How well do first-principles methods describe CuSbS2 (Pnma)?

### Lattice thermal conductivity at 300 K
| source | value | notes |
|---|---|---|
| Slack's formula on r2SCAN+D3's elastic constants | 3.1 W/(m K) | calculated |
| Boltzmann equation in r2SCAN+rVV10 | 3.48 W/(m K) | calculated |
| Boltzmann equation in the hybrid HSE06+D3, by the Boltzmann equation in HSE06 | 4.29 W/(m K) | calculated |
| experiment | 1.5 W/(m K) | thermal conductivity, 300 K |

### Density
| source | value | notes |
|---|---|---|
| r2SCAN+rVV10 | 4.66 g/cm³ | calculated |
| PBE | 4.39 g/cm³ | calculated |
| r2SCAN | 4.64 g/cm³ | calculated |
| PBEsol | 5.178 g/cm³ | calculated |
| HSE06+D3 | 5.26 g/cm³ | calculated |
| HSEsol | 5.14 g/cm³ | calculated |
| HSE06 | 4.42 g/cm³ | calculated |
| PBE+D3(BJ) | 5.139 g/cm³ | calculated |
| experiment | 4.95 g/cm³ | chalcostibite, natural mineral |
| experiment | 4.98 g/cm³ | orthorhombic |
| experiment | 4.959 g/cm³ | chalcostibite, natural mineral, specific gravity |
| experiment | 5.01 g/cm³ | chalcostibite, calculated from X-ray cell |